Calculated properties

| crystal | symmetry | case | functional | remark | result | observed |
|---|---|---|---|---|---|---|
| MnCoPt$_{6}$ | P4mm | - | GGA-PBE | - | net moment 0.00 μB per atom | - |
| GeSb2O6 | P-31m | - | DFT-LDA | - | elastic Debye temperature 410.2 K | - |
| CuAgCl$_{2}$ | P$\bar{4}$m2 | - | GFN1-xTB (tight binding) | doubtful: it relaxed to a cell whose proportions differ from the given one's by over 8% | theoretical smallest direct gap 1.755 eV | - |
| PdCuSn$_{2}$ | P3m1 | - | MACE-MPA-0 (machine-learned potential) | - | bulk modulus 81 GPa | - |
| Cd2Mg2S3Te | Pmmm | - | SevenNet-l3i5 (machine-learned potential) | without LO-TO splitting | top optical phonon 247 cm⁻¹ | - |
| GaVO$_{4}$ | Cmmm | - | GGA-PBEsol | - | energy of formation -2.13 eV per atom | - |
| WPt3 | I4/mmm | -0.75% biaxial strain in the (001) plane | r²SCAN | without LO-TO splitting | top optical phonon 190 cm⁻¹ | - |
| B1 GaN | - | +1.6% [111] uniaxial strain | GGA-PBE | doubtful: the gap is so narrow that the bands may be inverted | hole mass (harmonic mean over directions) 0.652 m_e | unstrained GaN (wurtzite, P63mc): hole mass = 0.8 m_e |
| Ag$_{2}$AlInTe$_{4}$ | I$\bar{4}$ | (001) plane strained biaxially by +0.8% | GGA-PBE | - | theoretical band gap 0.51 eV | - |
| ScBP$_{2}$ | Cm | - | GGA-PBE | - | density of states within about 0.4 eV of the Fermi level 0.224 states/eV per atom | - |
| ordered Hf$_{0.8}$Zr$_{0.2}$Se$_{2}$ | - | atomically thin sheet, biaxially strained in plane by +4.8% | r²SCAN | - | mean distance to the nearest neighbour 2.709 Å; height between the outermost atoms 2.949 Å; shortest distance from Hf to its first shell of neighbours 2.707 Å; longest distance from Hf to its first shell of neighbours 2.715 Å | - |
| BaPtSi3 | I4mm | -0.5% uniaxial strain along [001] | GGA-PBEsol | - | volume 19.1 Å³ per atom | - |
| MgO | P4$_{2}$/mnm | - | GGA-PBEsol | - | elastic constant C33 205.3 GPa; elastic constant C44 44.47 GPa; Poisson's ratio (Hill average) 0.352 | MgO (Fm-3m): Poisson's ratio = 0.18 (295 K, Voigt-Reuss-Hill average of measured elastic constants) |
| Pt$_{2}$Ga$_{3}$Sn | R3m | - | PET-MAD-S 1.6 (machine-learned potential) | - | elastic constant C44 16.97 GPa | - |
| PtCu3 | Pm-3m | on the lattice of PtNi3 | GGA-PBE | - | mean distance to the nearest neighbour 2.584 Å; mean distance from the Cu site to its 12 nearest neighbours 2.584 Å | - |
| stishovite (SiO$_{2}$) | P4$_{2}$/mnm | - | GGA-PBEsol | - | theoretical band gap 5.66 eV | optical gap = 8.75 eV (single crystal, 290 K, optical absorption threshold) |